Simulation summary

When Zn2InAl3O8 (No. 166) (at 8 GPa) is calculated with r2SCAN+D3(BJ), the calculated smallest direct gap is 3.828 eV.

When rock-salt CsBr (at 1 GPa) is calculated with PBE, the mean electronic relative permittivity is 2.615. In the lab, CsBr (Pm-3m) at ambient pressure shows an electronic permittivity of 2.8.

We ran MACE-MPA-0 (machine-learned potential) on Ti3PtSi4 (No. 6) and found that its energy of formation is -0.61 eV/atom.

We ran PBE on In3Ge2 (No. 12) and found that its volume is 24.2 Å³/atom.